Computed values

SevenNet-l3i5 (machine-learned potential) run on CuO [P42/mmc], H substituting for O, 1 in 16 finished: ΔE_sub = 2.02 eV
DFT-PBEsol run on stishovite (SiO₂) [P4₂/mnm], (001) slab, 9.4 Å slab finished: surface energy per unit area = 2.93 J/m² [experiment: SiO2 (amorphous): mean surface energy = 0.27 J/m² (surface enthalpy)]
DFT (LDA) run on orthorhombic Al₈AsPSb₆ [Amm2] (remark: doubtful: it includes the strain energy of another functional's geometry) finished: mixing energy relative to Al₄PSb₃ and Al₄AsSb₃ in the Pmm2 structure = 0.326 meV/atom
rev-vdW-DF2 run on monoclinic Hf₂PS₂Cl [Pm] (remark: doubtful: the gap is so narrow that the bands may be inverted) finished: hole eff. mass (directional harmonic avg.) = 0.465 m_0
DFT-r2SCAN run on Li2AgGe [Fm-3m], (110) surface, 4.4 Å film (remark: doubtful: it includes the strain energy of another functional's geometry) finished: surface energy per unit area = 0.55 J/m²
DFT-r2SCAN run on orthorhombic RuGeO₄ [Cmmm], (010) slab, 9.5 Å slab (remark: doubtful: it includes the strain energy of another functional's geometry) finished: surface energy per unit area = 1.58 J/m²
PET-OMAD-S (machine-learned potential) run on orthorhombic ReP₃ [Pnma] finished: formation enthalpy = -0.40 eV per atom
MACE-MPA-0 (machine-learned potential) run on orthorhombic AuCuSn₈ [C222], (010) slab, 11.7 Å slab finished: surface energy per unit area = 0.32 J/m²
DFT-PBE run on orthorhombic Ta₂O₅ [Cmmm], (110) slab, 11.1 Å slab finished: calculated Eg^dir = 2.823 eV [experiment: bulk Ta2O5 (Amm2): band gap = 4.0 eV (powder, diffuse reflectance)]
DFT-PBEsol run on In2AsSb [P3m1] finished: volume = 31.3 Å^3/atom
DFT-PBEsol run on rhombohedral Ta₂C [R-3m], (10-11) slab, 13.2 Å slab (remark: doubtful: the cells may differ in a second way, such as a distortion that only some of them made, so their differences needn't come from the stated change) finished: surface energy per unit area = 2.72 J/m²
PBE+D3(BJ) run on rhombohedral ordered InP₀.₅As₀.₅ [R3m], (11-20) slab, 8.6 Å slab finished: VBM depth below vacuum = 5.07 eV
DFT-PBEsol run on GeSi2C2Sn [I-4m2], (100) surface, 3.5 Å film finished: surface energy per unit area = 0.93 J/m²
DFT-PBE run on cubic Cs₂PtF₆ [Fm-3m], oxygen dopant on a fluorine site (O(F)), O doping level: 4.17% finished: cell spin magnetic moment = 1 μB, largest local magnetic moment (spin contribution) = 0.655 μB
DFT-PBE run on orthorhombic MnFe₂ [Fmmm], (001) slab, 17.8 Å slab finished: calculated E_gap = 0.00 eV
DFT-r2SCAN run on β1-NiZn, (110) slab, 9.4 Å slab finished: surface energy per unit area = 1.86 J/m²